| Formula | Symmetry | Case | experiment | Method | Remark | Calculated band gap [eV] |
|---|---|---|---|---|---|---|
| orthorhombic HfTi2NbSi4 | Pmmm, No. 47 | - | - | r2SCAN+SOC | - | 0.00 |
| trigonal CdZn3S4 | P3m1, No. 156 | - | Cd0.25Zn0.75S (alloy, P63mc): band gap = 3.2 eV (film, optical absorption) | LAK | - | 2.60 |
| cubic Na3AsS4 (sodium thioarsenate) | I-43m, No. 217 | on the lattice of Na3PS4 | - | GW (G0W0 from PBE) | - | 3.03 |
| ferruccite (NaBF4) | Cmcm | - | - | r²SCAN | - | 9.11 |
| hexagonal SrAuAs | P63/mmc, No. 194 | +3% biaxial strain in the (10-10) plane, other dimensions held | - | HSE06+D4 | doubtful: the step to a band edge, which was taken from another method's bands, may not hold here | 0.00 |
| trigonal MgZnSe2 | P3m1, No. 156 | P3m1 order with 38% unlike pairs | - | HSE06@PBE | - | 2.81 |
| orthorhombic LiMnNbO4 | Imma, No. 74 | - | - | revPBE | not the ground state | 0.00 |
| TiVGe2 | Pmmm | at 1.5 GPa | - | LDA (VWN) | - | 0.00 |
| pyrite-type zinc diselenide | - | - | - | PBE | - | 0.72 |
| valentinite (antimony(III) oxide) | - | +4.5% biaxial strain in the (001) plane | unstrained Sb2O3 (orthorhombic, Pccn): optical gap = 3.3 eV | HSE06@PBE | - | 3.23 |
| monoclinic YInSc2Al2N6 | C2, No. 5 | +0.8% uniaxial strain along [010] | - | rSCAN | - | 1.93 |
| cubic K2SeBr6 (potassium hexabromoselenate) | Fm-3m, No. 225 | +0.5% uniaxial strain along [110] | - | PBE | - | 1.66 |
| trigonal Ti2ZrS3Se3 | P3m1, No. 156 | +4.5% uniaxial strain along [1-100], other dimensions held | - | LDA | - | 0.00 |
| tetragonal HfNiGe | P4/nmm, No. 129 | on the lattice of PdNiGe | - | RPBE | - | 0.00 |
| cubic Sr2TiSnO6 | Fm-3m, No. 225 | - | - | PBEsol | - | 3.16 |
| tetragonal Pb3ZrHf2O9 | P4/mmm, No. 123 | at 10 GPa | - | HSE06@PBE | - | 3.48 |
| rhombohedral GaAlO3 | R-3, No. 148 | - | GaAlO3 (alloy, R-3c): band gap = 6.45 eV (film, XPS energy-loss onset) | HSE06@PBE | - | 5.49 |
| Zn4SiGe3N8 | P1 | +2.4% uniaxial strain along [010], other dimensions held | - | r²SCAN | - | 2.30 |
| cubic perovskite yttrium orthoaluminate | Pm-3m, No. 221 | at 20 GPa | - | PBEsol | - | 2.92 |
| tetragonal NaScO2 | I41/amd, No. 141 | at 6 GPa | - | SCAN | - | 4.09 |
| cubic caesium calcium bromide | - | at 6 GPa | - | LDA | - | 4.39 |
| trigonal HfNbSi2C4 | P3m1, No. 156 | -0.75% uniaxial strain along [0001] | - | LDA | - | 0.00 |
| rhombohedral InAl2GaSe6 | R3, No. 146 | - | - | HSE06@PBE | - | 1.13 |
| Ga6AsN5 | P31m | - | - | HSE06@PBE | - | 1.79 |
| trigonal WMo3Se5Te3 | P3m1, No. 156 | at 2 GPa | - | HSE06@PBE | - | 0.81 |
| rhombohedral WMo | R-3m, No. 166 | at 3 GPa | - | PBE | - | 0.00 |
| YScInN3 | C2/m | at 4 GPa | - | WC | - | 1.06 |
| hexagonal PbZnTe2 | P-6m2, No. 187 | - | - | PBEsol | - | 0.39 |
| HfZrS3Se | P3m1 | - | - | r²SCAN | - | 0.75 |
| tetragonal AgZn | P4/mmm, No. 123 | +4.5% shear strain between [110] and [001] | unstrained AgZn (phase not stated): band gap = 0 eV (metallic, no gap) | TPSS | - | 0.00 |
| PdNi3Si8 | Cmmm | - | - | PBEsol | - | 0.00 |
| tetragonal Cd2LaTaN4 | I-4m2, No. 119 | - | - | PBEsol | - | 0.00 |